Computed values

* ZrSSe in P-6m2, No. 187: PBE+D3(BJ) lattice constant a 3.599 Å, lattice constant c 12.25 Å
* rhombohedral Sb2Se3 in R-3m, No. 166: PBE+D3(BJ) lattice constant a 4.020 Å, lattice constant c 28.02 Å, density 6.105 g/cm³, mean distance to the nearest neighbour 2.833 Å, mean spacing of the layers 9.339 Å; vs lab value: Sb2Se3 (Pnma): density 5.848 g/cm³; Sb2Se3 (R-3m): a = 4.02 Å (film, 15 nm, RHEED)
* ordered Mg0.5Zn0.5O in Cm, No. 8, In(Zn), -1.5% equibiaxial strain in (10-10) ∥ cubic {211}, replacing 1 in every 9: DFT (PBEsol) lattice constant a 5.783 Å, lattice constant b 3.186 Å, lattice constant c 5.557 Å, mean distance from the doped site to its 4 nearest neighbours 2.097 Å, change in volume per atom 1.638 %
* ordered Zr0.25Ti0.75Si2 in Amm2, No. 38: r2SCAN meta-GGA lattice constant a 7.172 Å, lattice constant b 3.573 Å, lattice constant c 13.92 Å
* W2S3Se in Pmm2: PBE+D3(BJ) lattice constant a 3.185 Å, lattice constant b 12.34 Å, lattice constant c 5.511 Å
* ordered Sb2S1.5Te1.5 in Cm, No. 8: PBE+D3(BJ) lattice constant a 7.057 Å, lattice constant b 4.074 Å, lattice constant c 19.07 Å
* Sn2Ge4Se3Te3 in Cm, No. 8, Ga(Sn), 1 of 6 replaced: DFT (PBEsol) lattice constant a 7.094 Å, lattice constant b 12.43 Å, lattice constant c 7.309 Å, mean distance from the doped site to its 6 nearest neighbours 2.954 Å, change in volume per atom -1.673 %
* tantalum oxide (Ta2O5) in C2/m, No. 12, P(O) (site 1 of 3), 5% P doping: DFT (PBEsol) lattice constant a 8.756 Å, lattice constant b 6.599 Å, lattice constant c 6.281 Å, mean distance from the doped site to its 2 nearest neighbours 2.427 Å, change in volume per atom 8.090 %